First-principles data

Q: What does r2SCAN+U give for VMgCsF6 [Imma]?
A: The average volume per atom is 15.4 A^3/atom.

Task: estimate the DFT-PBE result for VCsO3 [Pbcm].
Answer: average volume per atom 22.9 A^3/atom
In experiments on it, the volume is 19.11 Å³/atom (diffraction).

Task: estimate the DFT-PBE result for SrAuGe [Imm2].
Answer: average volume per atom 24.0 A^3/atom

Q: What does DFT-r2SCAN give for cubic perovskite FeKF3?
A: The average volume per atom is 13.8 A^3/atom.
When it is measured, the volume is 13.98 Å³/atom (diffraction).